| Compound | Symmetry | Case | experimental value | Method | Remark | Result |
|---|---|---|---|---|---|---|
| Sn4Zn4Te3Se5 | Cmm2, No. 35 | Cmm2-type order, 42% pairs of dissimilar atoms | - | vdW-DF | - | density of electronic states g(E) within roughly 0.4 eV on either side of the Fermi level 0.106 states/eV per atom |
| Ta2MoOs | Fm-3m, No. 225 | under biaxial strain of +3% in the (111) plane | - | LDA | - | calculated energy gap 0.0 eV |
| CBr3F3Si | C2/m, No. 12 | - | - | HSE06+D3 | - | calculated smallest direct gap 6.040 eV |
| C4H6O2S2 | P-1, No. 2 | - | - | r2SCAN+D4 | doubtful | CBM effective mass 3.98 m₀ |
| Mn3CoSn4 | P4/mmm, No. 123 | - | - | MS0 | - | density of electronic states g(E) within roughly 0.2 eV on either side of the Fermi level 0.602 states/eV per atom; spin polarisation near the Fermi level -31.00 %; max. atomic spin moment m_s 3.904 Bohr magnetons |
| Ti2InAl | P4/mmm, No. 123 | - | - | LDA | - | formation energy from the elements -0.4 eV per atom |
| Hf3Sn3S2Se10 | Cm, No. 8 | - | - | LDA | - | density of electronic states g(E) within roughly 0.4 eV on either side of the Fermi level 0.317 states/eV per atom |
| Mg4CuGa | I422, No. 97 | - | - | PET-OMAD-S (machine-learned potential) | without LO-TO splitting | highest phonon wavenumber at q = 0 (without LO–TO splitting) 257 cm-1 |
| CaZn7O8 | P3m1, No. 156 | - | - | CAM-B3LYP | - | calculated smallest direct gap 5.838 eV |
| C18H10I2N2 | P2_1/c, No. 14 | - | - | HISS | - | calculated energy gap 3.1 eV |
| RbHgCO3F | P-6m2, No. 187 | - | - | r2SCAN | - | formation energy from the elements -1.6 eV per atom |
| tetragonal AGS | - | - | band gap 2.67 eV (powder, UV-visible diffuse reflectance) | GLLB-SC | - | calculated smallest direct gap 2.305 eV |
| YFeIrSi2 | I-4m2, No. 119 | under biaxial strain of +2% in the (001) plane | - | MN12-L | - | density of electronic states g(E) within roughly 0.2 eV on either side of the Fermi level 0.370 states/eV per atom |
| CdMgTiSe4 | I-4, No. 82 | - | - | MACE-MPA-0 (machine-learned potential) | - | formation energy from the elements -0.9 eV per atom |
| trirutile lithium hexafluorotitanate | - | under 3 GPa | - | evGW@r2SCAN | - | calculated energy gap 11.3 eV |
| Ti3CoPt2Si3 | P3m1, No. 156 | - | - | rMS-RPBEl | doubtful: it includes the strain energy of another functional's geometry | formation energy from the elements -0.4 eV per atom |